Simulation summary

B3LYP gives Cr substituting for Ge in CuInGeO4 (Cc) (1 in 4) a calculated widest band gap in the vicinity of the Fermi level of 1.725 eV, a calculated occupied-unoccupied gap of 1.725 eV and a net spin magnetization integrated over the cell of 2 μ_B.
r2SCAN+rVV10 predicts that a substitutional rhenium impurity at the strontium site in strontium stannate (#74) (substitution level 1/8) (remark: doubtful: the moment doesn't fit the electron count, so bands are partly filled on this k-mesh) has a calculated widest band gap in the vicinity of the Fermi level of 0.828 eV and a calculated occupied-unoccupied gap of 0.000 eV. In the lab, undoped SrSnO3 (Pnma) shows a band gap of 4.0 eV (approximate value).
HSE06 gives the neutral oxygen vacancy (site 2 of 3) in double perovskite CoLa₂O₆Pt (calculated in a cell of 40 atoms) a calculated widest band gap in the vicinity of the Fermi level of 2.748 eV, a calculated occupied-unoccupied gap of 2.748 eV, a net spin magnetization integrated over the cell of 12 μ_B and a largest local magnetic moment (spin contribution) of 2.644 μ_B.
GFN1-xTB (tight binding) predicts that AgCl (P42/mnm) has a calculated widest band gap in the vicinity of the Fermi level of 2.419 eV and a calculated occupied-unoccupied gap of 2.419 eV. Measurements on AgCl (rock-salt, Fm-3m) find a band gap of 3.3 eV (indirect).
PBEsol0 predicts that a neutral Li interstitial in Cs2PaF7 (C2/c) (40-atom cell) has a calculated widest band gap in the vicinity of the Fermi level of 5.779 eV, a calculated occupied-unoccupied gap of 0.800 eV, a net spin magnetization integrated over the cell of 1 μ_B and a largest local magnetic moment (spin contribution) of 0.483 μ_B.
HSE06 gives a substitutional gallium impurity at the lead site (site 2 of 7) in Pb₇S₃Se₃Te (#1) (substitution level 1/14) a calculated widest band gap in the vicinity of the Fermi level of 1.008 eV and a calculated occupied-unoccupied gap of 0.000 eV.
r2SCAN+rVV10 predicts that Sn3PtSSe7 (P1) has a calculated widest band gap in the vicinity of the Fermi level of 0.715 eV and a calculated occupied-unoccupied gap of 0.715 eV.
DD-RSH-CAM predicts that Al₉InSb₁₀ (#1) has a calculated widest band gap in the vicinity of the Fermi level of 1.635 eV and a calculated occupied-unoccupied gap of 1.635 eV.
HSE06 gives InN₄Sc₂Y (#65) a calculated widest band gap in the vicinity of the Fermi level of 1.836 eV and a calculated occupied-unoccupied gap of 1.836 eV.
HSE06 gives a substitutional silicon impurity at the indium site in InKO₂ (#166) (substitution level 1/7) a calculated widest band gap in the vicinity of the Fermi level of 3.268 eV and a calculated occupied-unoccupied gap of 0.000 eV.
HSE06 gives the neutral nitrogen vacancy (3-fold site) in N₆Sr (#70) (calculated in a cell of 56 atoms) a calculated widest band gap in the vicinity of the Fermi level of 3.591 eV, a calculated occupied-unoccupied gap of 1.421 eV, a net spin magnetization integrated over the cell of 1 μ_B and a largest local magnetic moment (spin contribution) of 0.210 μ_B.
HSE06 predicts that a substitutional chlorine impurity at the oxygen site (next to 1 Ni and 3 Sc) in CaNiO₈Sc₄ (#160) (substitution level 1/16) has a calculated widest band gap in the vicinity of the Fermi level of 2.673 eV, a calculated occupied-unoccupied gap of 2.673 eV, a net spin magnetization integrated over the cell of 3 μ_B and a largest local magnetic moment (spin contribution) of 1.737 μ_B.
HSE06 predicts that a substitutional nickel impurity at the scandium site in wolframite-type scandium niobate (#13) (substitution level 1/4) has a calculated widest band gap in the vicinity of the Fermi level of 1.935 eV, a calculated occupied-unoccupied gap of 1.935 eV, a net spin magnetization integrated over the cell of 3 μ_B and a largest local magnetic moment (spin contribution) of 2.175 μ_B. Measurements on ScNbO4 (P2/c) find an optical gap of 4.8 eV (from a fit with excitons, not a Tauc plot, at room temperature, by diffuse reflectance, on a powder).
HSE06 gives AsGa₄PSb₂ (#8) a calculated widest band gap in the vicinity of the Fermi level of 0.982 eV and a calculated occupied-unoccupied gap of 0.982 eV.
PBEsol gives the neutral selenium vacancy in a sheet of ClScSe (calculated in a cell of 36 atoms) (remark: doubtful: the moment doesn't fit the electron count, so bands are partly filled on this k-mesh) a calculated widest band gap in the vicinity of the Fermi level of 1.258 eV and a calculated occupied-unoccupied gap of 0.000 eV.
HSE06 predicts that Pt₇S₈Sb (#5) (closely spaced dopants) has a calculated widest band gap in the vicinity of the Fermi level of 0.481 eV and a calculated occupied-unoccupied gap of 0.481 eV.
HSE06 gives a substitutional tellurium impurity at the chlorine site in Ba₂ClN (#166) (substitution level 1/7) a calculated widest band gap in the vicinity of the Fermi level of 1.721 eV, a calculated occupied-unoccupied gap of 0.033 eV, a net spin magnetization integrated over the cell of 0.991 μ_B and a largest local magnetic moment (spin contribution) of 0.121 μ_B.
HSE06 predicts that a substitutional germanium impurity at the gallium site (site 3 of 3) in Al₃As₂Ga₃P₄ (#8) (substitution level 1/9) has a calculated widest band gap in the vicinity of the Fermi level of 1.300 eV and a calculated occupied-unoccupied gap of 0.000 eV.
r2SCAN gives YH6Cu3O6Cl3 (P-3m1) (remark: not the ground state) a calculated widest band gap in the vicinity of the Fermi level of 2.016 eV and a calculated occupied-unoccupied gap of 1.176 eV.
r2SCAN+SOC gives a substitutional cadmium impurity at the lithium site in LiNaPo (#129) (substitution level 1/8) a calculated widest band gap in the vicinity of the Fermi level of 0.354 eV and a calculated occupied-unoccupied gap of 0.000 eV.
vdW-DF gives a substitutional chlorine impurity at the selenium site (next to 3 Cd and 1 Zn) in Cd₂Se₂Te₃Zn₃ (#8) (16.7% Cl-doped) a calculated widest band gap in the vicinity of the Fermi level of 0.912 eV and a calculated occupied-unoccupied gap of 0.000 eV.
vdW-DF2 gives the neutral selenium vacancy (site 2 of 6) in Al₂Ga₂Se₃Te (#156) (calculated in a cell of 48 atoms) a calculated widest band gap in the vicinity of the Fermi level of 0.222 eV and a calculated occupied-unoccupied gap of 0.222 eV.
HSE06 predicts that a substitutional phosphorus impurity at the tellurium site (site 1 of 4) in Cd₃STe₂ (#1) (substitution level 1/8) has a calculated widest band gap in the vicinity of the Fermi level of 0.984 eV and a calculated occupied-unoccupied gap of 0.000 eV.
HSE06 gives Sb substituting for Ge (site 1 of 2) in Zn3Ga2Ge3N8 (P-4) (16.7% Sb) a calculated widest band gap in the vicinity of the Fermi level of 2.058 eV and a calculated occupied-unoccupied gap of 0.000 eV.
DSH gives a neutral Si interstitial in Ge3Si3N8 (P-6) (28-atom cell) a calculated widest band gap in the vicinity of the Fermi level of 3.418 eV and a calculated occupied-unoccupied gap of 1.589 eV.
evGW0@r2SCAN gives Cs substituting for K (site 1 of 2) in RbK2BiI6 (R3) (1 in 8) a calculated widest band gap in the vicinity of the Fermi level of 5.221 eV and a calculated occupied-unoccupied gap of 5.221 eV.
DSH predicts that a substitutional antimony impurity at the selenium site (site 1 of 4) in GaIn₃Se₄ (#187) (substitution level 1/24) has a calculated widest band gap in the vicinity of the Fermi level of 0.524 eV and a largest local magnetic moment (spin contribution) of 0.346 μ_B.
PBE0-1/3 gives Ge₆STe₅ (#6) (remark: doubtful) a calculated widest band gap in the vicinity of the Fermi level of 1.342 eV and a calculated occupied-unoccupied gap of 1.342 eV.
M05-2X predicts that Na3TeH (P63/mmc) has a calculated widest band gap in the vicinity of the Fermi level of 5.827 eV and a calculated occupied-unoccupied gap of 5.827 eV.
DD-r2SCANH gives H₆LiNa₂Rh (#225) a calculated widest band gap in the vicinity of the Fermi level of 5.131 eV and a calculated occupied-unoccupied gap of 5.131 eV.
DD-r2SCANH gives a neutral H vacancy (next to 6 Rb) in Rb3KH4 (Pm-3m) (32-atom cell) a calculated widest band gap in the vicinity of the Fermi level of 3.079 eV, a calculated occupied-unoccupied gap of 2.247 eV, a net spin magnetization integrated over the cell of 1 μ_B and a largest local magnetic moment (spin contribution) of 0.017 μ_B.
evGW@r2SCAN predicts that a substitutional arsenic impurity at the indium site in epsilon-indium(III) sulfide (substitution level 1/12) has a calculated widest band gap in the vicinity of the Fermi level of 1.588 eV and a calculated occupied-unoccupied gap of 1.588 eV. As measured, undoped In2S3 (beta, tetragonal, I41/amd) has a band gap of 2.0 eV (single crystal, optical absorption).